DFT results

When a (100)-oriented tetragonal potassium bifluoride surface (terminated by F over KH, from the bulk band edges) is calculated with HSE06, the ionization energy is 9.83 eV.

We ran HSE06 on the (0001) surface of MgRhF6 (R-3) (ending in Mg over 3 F, from the bulk band edges) and found that its ionization energy is 11.37 eV.

We ran HSE06 on a (20-1)-oriented Ba2O21Ta6Te2 surface (C2/m) (terminated by a half-occupied layer of O over O, from the bulk band edges) and found that its ionization energy is 8.44 eV.

When the (001) facet of magnesium tungstate (MgWO4) (P2/c) (terminated by O over O and MgW, from the bulk band edges) is calculated with HSE06, the ionization energy is 8.67 eV.

When the (100) surface of La4Cu3MoO12 (P21/m) (ending in O over Cu, MoO4 and 2 O, from the bulk band edges) is calculated with HSE06, the ionization energy is 7.36 eV.

We ran HSE06 on a (100)-oriented Nowotny–Juza AsCdLi surface (terminated by a half-occupied layer of LiCd over As, from the bulk band edges) and found that its ionization energy is 3.67 eV.

When the (010) surface of BaGa4Se7 (Pc) (ending in half a plane of Se over BaGaSe, from the bulk band edges) is calculated with HSE06, the ionization energy is 6.45 eV.

We ran HSE06 on the (100) surface of SnF3 (Fm-3m) (ending in F over Sn2F4, from the bulk band edges) and found that its ionization energy is 8.31 eV.

When the (010) facet of indium vanadium oxide InV2O6 (C2) (terminated by InO2 over V, from the bulk band edges) is calculated with HSE06, the ionization energy is 6.39 eV.

We ran r2SCAN on a (001)-oriented Ge2MgO5 surface (P-1) (terminated by a half-occupied layer of Ge over O, from the bulk band edges) and found that its ionization energy is 7.51 eV.

When a (110)-oriented AgInSSe surface (Cc) (terminated by Se over In, from the bulk band edges) is calculated with r2SCAN+rVV10, the ionization energy is 5.72 eV.

When the (010) surface of SrBi2Ta2O9 (Aea2) (ending in 2 O over Ta, from the bulk band edges) is calculated with HSE06, the ionization energy is 7.62 eV.

We ran r2SCAN on the (10-10) facet of CBTS (BaCu2SnS4) (P3_121) (terminated by S over CuS, from the bulk band edges) and found that its ionization energy is 4.59 eV.

When the (001) surface of Ga4SnSb2Se (I-42m) (ending in half a plane of Sb over 2 Ga, from the bulk band edges) is calculated with HSE06, the ionization energy is 4.88 eV.

We ran r2SCAN on the (01-18) facet of gallium aluminum phosphide GaAlP2 (R3m) (terminated by GaAlP2 over GaAlP2, from the bulk band edges) and found that its ionization energy is 5.69 eV.

We ran r2SCAN+U on the (010) facet of manganese gallium fluoride MnGa2F6 (C2/c) (terminated by 2 F over 2 F, from the bulk band edges) and found that its ionization energy is 8.48 eV.

We ran r2SCAN on the (111) surface of AlCr5Se8 (F-43m) (ending in Cr over Al, from the bulk band edges) and found that its ionization energy is 3.99 eV.

When the (01-15) facet of vanadium iron germanide V2Fe3Ge2 (R3m) (terminated by Ge over Fe and V, from the bulk band edges) is calculated with HSE06, the ionization energy is 5.00 eV.

When the (210) surface of Ca6HfO8 (Fm-3m) (ending in HfO2 (out of Ca2HfO2) over O, from the bulk band edges) is calculated with r2SCAN, the ionization energy is 5.45 eV.

In the lab, SrSnO3 (Pnma) shows an ionisation energy of 7.923 eV (film, 11 nm, in situ UPS). We ran r2SCAN on the (100) surface of cubic SrSnO3 (Pm-3m) (ending in SnO2 over SrO, from the bulk band edges) and found that its ionization energy is 5.47 eV.

When the (221) facet of chromium(II) oxide (CrO) (Cccm) (terminated by a half-occupied layer of Cr over O, from the bulk band edges) is calculated with HSE06, the ionization energy is 5.24 eV.

We ran HSE06 on the (100) facet of bismuth molybdenum oxide Bi14Mo5O36 (C2) (terminated by O over BiO, from the bulk band edges) and found that its ionization energy is 7.14 eV.

We ran r2SCAN on the (100) facet of nickel cobalt chromium sulfide NiCoCr4S8 (F-43m) (terminated by Ni over Cr2S4, from the bulk band edges) and found that its ionization energy is 5.47 eV.

We ran r2SCAN on the (101) surface of MnAlSi (I4mm) (ending in Si over Mn, from the bulk band edges) and found that its ionization energy is 5.00 eV.

We ran r2SCAN on a (010)-oriented BCaGaO4 surface (Ccc2) (terminated by O over Ca, from the bulk band edges) and found that its ionization energy is 6.48 eV.

When the (021) facet of vanadium monosulfide (VS) (Cmcm) (terminated by a half-occupied layer of S over a half-occupied layer of V, a half-occupied layer of S and V, from the bulk band edges) is calculated with r2SCAN, the ionization energy is 4.93 eV.

We ran r2SCAN on the (102) facet of cadmium beryllium sulfide Cd3BeS4 (I-42m) (terminated by S over Cd3BeS2, from the bulk band edges) and found that its ionization energy is 6.37 eV.

When the (100) surface of LiSrBS3 (Pnma) (ending in half a plane of Li over S, from the bulk band edges) is calculated with HSE06, the ionization energy is 5.87 eV.

When a (001)-oriented As4Be2SiSn surface (I-4) (terminated by a half-occupied layer of BeSn over 2 As, from the bulk band edges) is calculated with HSE06, the ionization energy is 4.90 eV.

When the (010) facet of magnesium gallium fluoride MgGaF5 (C222_1) (terminated by a half-occupied layer of F over Ga, from the bulk band edges) is calculated with r2SCAN, the ionization energy is 12.29 eV.

As measured, AlSb (phase not stated) has an ionisation energy of 5.22 eV (photothreshold). We ran HSE06 on the (11-20) surface of wurtzite AlSb (P63mc) (ending in AlSb over AlSb, from the bulk band edges) and found that its ionization energy is 5.04 eV.

We ran HSE06 on the (31-1) surface of Sr2InTaO6 (C2/m) (ending in O over O and O, from the bulk band edges) and found that its ionization energy is 7.48 eV.